As measured, Mn5O8 (C2/m) has a volume of 10.42 Å³/atom (diffraction). Within r2SCAN+U, Mn₅O₈ in R3̄m, #166 is found to have a volume of 11.9 Å³ per atom.
Within r2SCAN+U+rVV10, V₂ICl₅ in P1, #1 is found to have a volume of 26.6 Å³ per atom.
Rb₄La₃ScSe₈ in R3̄m, #166 was studied in r2SCAN+rVV10, where its volume equals 32.1 Å³ per atom.
Li₂AcPuSe₄ in P2/m, #10 was studied in r2SCAN+rVV10, where its volume equals 25.8 Å³ per atom.
Within r2SCAN+U, MgFeSiO₄ olivine is found to have a volume of 10.7 Å³ per atom.
MoRh₆Pt in P4/mmm, #123 was studied in DFT-r2SCAN, where its volume equals 14.1 Å³ per atom.
Within r2SCAN+rVV10, N₂H₇I in Pbcn, #60 is found to have a volume of 12.7 Å³ per atom.
Cm₂BrCl₅ in Pm, #6 was studied in r2SCAN+rVV10, where its volume equals 25.3 Å³ per atom.
Within r2SCAN+rVV10, AgHgNpCl6 in P312 is found to have a volume of 26.3 Å³ per atom.
YCoIn2 in Cmcm was studied in DFT-r2SCAN, where its volume equals 21.1 Å³ per atom.
Within DFT-r2SCAN, Ba4ZrOs3O12 in R-3m is found to have a volume of 14.2 Å³ per atom.
Within r2SCAN+rVV10, Na₂TlPuI₆ in R3, #146 is found to have a volume of 40.9 Å³ per atom.
Sc6AsP2Te3 in C2/m was studied in DFT-r2SCAN, where its volume equals 22.2 Å³ per atom.
Within DFT-r2SCAN, ZrTiNi₂Ge₄ in P4mm, #99 is found to have a volume of 15.3 Å³ per atom.
K2Zn3RuF12 in R-3m was studied in DFT-r2SCAN, where its volume equals 15.6 Å³ per atom.
Within DFT-r2SCAN, Ni₇Sb₃ in C2/m, #12 is found to have a volume of 13.4 Å³ per atom.